Experiment gives InSe (gamma-rhombohedral, R3m) a hole mass of 0.17 m_e (along c, quoted measured value from earlier work). We ran r²SCAN+D3(BJ) on ε-InSe and found that its hole mass (harmonic mean over directions) is 0.221 m_e.
We ran DFT-PBEsol on monoclinic ordered CaBiO₂I₀.₇₅Br₀.₂₅ (space group No. 8) and found that its hole mass (harmonic mean over directions) is 1.640 m_e and its energy of mixing from CaBiO2I and CaBiO2Br in the Cmcm structure is 2.453 meV/atom.